Simulation summary

At the r²SCAN level, the (100) surface of tetragonal LaVO4 (space group I41/amd) (3.8 Å film) shows a VBM depth below vacuum of 7.11 eV.

According to PBEsol, the (100) facet of TiNiGe2 (space group Pmn21, orthorhombic) (5.8 Å film) has a surface energy σ of 1.33 J/m^2.

In experiments on undoped Mg3P2 (Ia-3), the band gap is 1.6 eV (approximate value). According to WC, a substitutional Se impurity at the P site in Mg3P2 (space group Pn-3m, cubic) (25% Se) has a calculated widest band gap in the vicinity of the Fermi level of 0.565 eV and a calculated energy gap between occupied and unoccupied states of 0.000 eV.

According to r²SCAN, the (100) facet of Zr5CN4 (space group C2/m, monoclinic) (9.3 Å film) (remark: doubtful: it includes the strain energy of another functional's geometry) has a surface energy σ of 2.70 J/m^2.

At the PBE level, the (010) surface of SiGe (space group Amm2) (9.9 Å film, hydrogen-capped) shows a surface formation energy with respect to the bulk and H2 molecules of 0.210 J/m^2.

At the PBEsol level, TaWMo2Si8 (space group Cmm2) shows a lattice parameter a of 4.546 Å, a unit-cell parameter b of 7.898 Å, a c lattice constant of 9.081 Å, a ρ of 7.960 g/cm^3, a nearest-neighbor distance averaged over all atoms of 2.608 Å and a min. internuclear distance of 2.592 Å.

At the r²SCAN level, a substitutional Cu impurity at the Zn site in ZnSiP2 (space group P3m1, trigonal) (25% Cu) (remark: doubtful: the k-mesh, or the interpolation on it, may be too coarse) shows a DOS within ~0.4 eV of EF of 0.197 states/eV per atom.

According to PBE+D3(BJ), ordered W0.5Mo0.5S2 (space group Pmma, orthorhombic) has a lattice parameter a of 12.10 Å, a unit-cell parameter b of 3.151 Å, a c lattice constant of 5.459 Å, a ρ of 6.513 g/cm^3, a nearest-neighbor distance averaged over all atoms of 2.402 Å and an average interlayer spacing of 6.048 Å.

At the r²SCAN level, Sn substituting for Ge in chalcopyrite CdGeAs2 (space group I-42d) (1 in 8) shows a lattice parameter a of 6.007 Å, a c lattice constant of 11.37 Å, a mean distance between the dopant and its 4 nearest neighbours of 2.603 Å and a volumetric strain based on volume per atom of 1.505 %.

According to PBE, Sn3PbTe4 (space group Pm-3m) has a calculated energy gap between occupied and unoccupied states of 0.083 eV.

Experiment gives TiC (Fm-3m) a Poisson's ratio of 0.19 (face centered cubic), a longitudinal speed of sound of 10.12 km/s (ceramic, ultrasonic pulse-echo), a transverse speed of sound of 6.1 km/s (ceramic, 96% dense, pulse-echo ultrasonic) and a Debye temperature of 916 K (single crystal). According to PBEsol, rock-salt TiC (space group Fm-3m) has a Poisson's ratio νH in the Hill approximation of 0.212, an isotropic aggregate VP of 10.21 km s⁻¹, an aggregate shear-wave velocity VS of 6.168 km s⁻¹ and a θD^el of 945.6 K.

According to LDA, the (100) facet of orthorhombic ZnGeN2 (space group Pna21, orthorhombic) (10.9 Å film) (remark: doubtful: it includes the strain energy of another functional's geometry) has a surface energy σ of 2.07 J/m^2.

According to MACE-MPA-0+D3(BJ) (machine-learned potential), ordered InSe0.75S0.25 (space group Cm, monoclinic) has a lowest optical phonon frequency at Γ (imaginary shown as negative) of 44.93 cm-1.

At the PET-OMat-S (machine-learned potential) level, the (001) facet of MnS2 (space group Pa-3, cubic) (5.5 Å film) shows a surface energy σ of 0.79 J/m^2.

In the lab, HfN (Fm-3m) shows a volume of 11.53 Å³/atom (diffraction). According to r²SCAN, rock-salt HfN (space group Fm-3m) has a volume per atom of 11.5 Å^3/atom.

According to PBEsol, Na3LiAgCl3Br2 (space group Imm2) has a lattice parameter a of 3.967 Å, a unit-cell parameter b of 5.608 Å, a c lattice constant of 19.70 Å, a ρ of 3.409 g/cm^3, a nearest-neighbor distance averaged over all atoms of 2.747 Å and a min. internuclear distance of 2.680 Å.

At the r²SCAN level, the (0001) facet of Rh3Al (space group P63/mmc, hexagonal) (6.5 Å film) shows a nearest-neighbor distance averaged over all atoms of 2.622 Å, a separation of the film's two opposite outermost atomic planes of 4.252 Å and a min. internuclear distance of 2.616 Å.

Experimentally, Nb3Ir (Pm-3n) has a Debye temperature of 409 K (A15). At the PBEsol level, Nb3Ir (space group Pm-3n, cubic) shows a Poisson's ratio νH in the Hill approximation of 0.304, an isotropic aggregate VP of 5.723 km s⁻¹, an aggregate shear-wave velocity VS of 3.039 km s⁻¹ and a θD^el of 395.7 K.

At the r²SCAN level, the (110) surface of AgCu2Al3 (space group P2/m) (4.8 Å film) (remark: doubtful) shows a DOS within ~0.2 eV of EF of 0.249 states/eV per atom.

At the PBEsol level, the (001) facet of YNbO4 (space group P2/c, monoclinic) (7.9 Å film) shows a surface energy σ of 0.99 J/m^2.

At the PET-OMat-S (machine-learned potential) level, a neutral Y-on-Ti antisite defect in YTiGe (space group P4/nmm, tetragonal) (24-atom cell, from the pure elements) shows an E_f of 0.81 eV.

According to PBEsol, a neutral Ga-on-P antisite defect in ordered GaAs0.75P0.25 (space group P-43m, cubic) (32-atom cell, from the pure elements) has an E_f of 2.22 eV.

According to rev-vdW-DF2, a 2D form of Ge2Si (space group I4/mmm, tetragonal) (1 layer) has a nearest-neighbor distance averaged over all atoms of 2.706 Å, a distance between the outermost atomic planes of 2.751 Å and a lattice parameter a of 3.295 Å.

At the r²SCAN level, CeZr3O8 (space group Pm-3m) shows an aggregate shear-wave velocity VS of 3.978 km s⁻¹ and a θD^el of 585.8 K.